Calculated properties

With r2SCAN+rVV10, we obtain for GeSe2 in R-3m a formation enthalpy of -0.17 eV per atom. As measured, GeSe2 (P21/c) has a formation enthalpy of -102 kJ/mol (by combustion calorimetry in fluorine).

Calculations on Fe2CoB2 in P4/mbm with r2SCAN, from the optical spectrum yield a free-carrier plasma frequency ω_p of 4.62 eV.

With r2SCAN+rVV10, we obtain for LaGeBi(010) surface in Cmcm a surface energy of 0.92 J/m2.

Calculations on K2NaMoF6 in Fm-3m with r2SCAN+U yield a crystallographic density D_x of 3.37 g/cc and a ΔE vs. competing phases of 8 meV per atom. In experiments on it, the density is 3.2 g/cm³ (elpasolite, powder).

With DFT (r2SCAN), we obtain for luzonite-type InGa3N4(111) surface (remark: may be polar) a surface energy of 2.06 J/m2.

With vdW-DF-cx, we obtain for Ge2Se3 in P-31m an atomic volume of 27.0 A^3/atom.

With r2SCAN, for the best-conducting or the mean polarisation, we obtain for HfCu6Al6 in Immm a lowest plasmon energy ħω_p (highest-conductivity or averaged polarization) of 17.19 eV.

With an index that was given by hand, we obtain for BaPdPtSb2 in P4/nmm (gap: HSE06, wavelength: 365, period: 100, width: 30, height: 150) (remark: with an index that was given by hand) a wire-grid polarizer extinction ratio at 365 nm of 24.1 dB, a wire grid polarizer transmission (365 nm) of 65 %, a n_film(365 nm) of 2.02 and a film extinction coefficient at 365 nm of 2.47.